Calculated properties

1. HfSSe, 2D sheet, uniaxially strained by +1.6% along a shortest lattice vector: DFT-LDA a-axis lattice constant 3.677 angstrom, lattice parameter b 6.235 angstrom, mean distance to the closest neighbouring atom 2.547 angstrom, z_max − z_min of the atomic positions 3.169 angstrom, distance from selenium to the closest atom in its first coordination shell 2.629 angstrom, longest Se–X distance (X = first-shell neighbor) 2.656 angstrom
2. K2SiBrI5 in I4mm, no. 107: MACE-MPA-0 (machine-learned potential) cell volume per atom 39.4 Å3/atom
3. quartz-type gallium(III) phosphate, (0001) in-plane biaxial strain of +3.6%: HSE06@PBE theoretical Eg 6.66 eV; vs measured: unstrained GaPO4 (P3121): band gap = 7.1 eV
4. μ-Nb7Ni6: SevenNet-0 (machine-learned potential) E_form -0.20 eV per atom